2H-WSe2 (P63/mmc), -2.25% (0001) biaxial strain, out-of-plane dimension fixed; PBE+D3(BJ) (remark: without LO-TO splitting); highest Γ-point phonon frequency 312 cm^-1; vs expt.: unstrained WSe2 (P63/mmc): highest zone-centre phonon 310 cm⁻¹ (resonant Raman scattering)
wurtzite NiO, constrained to the ZnO lattice; GGA-PBE; magnetic moment per atom 0.99 μB/atom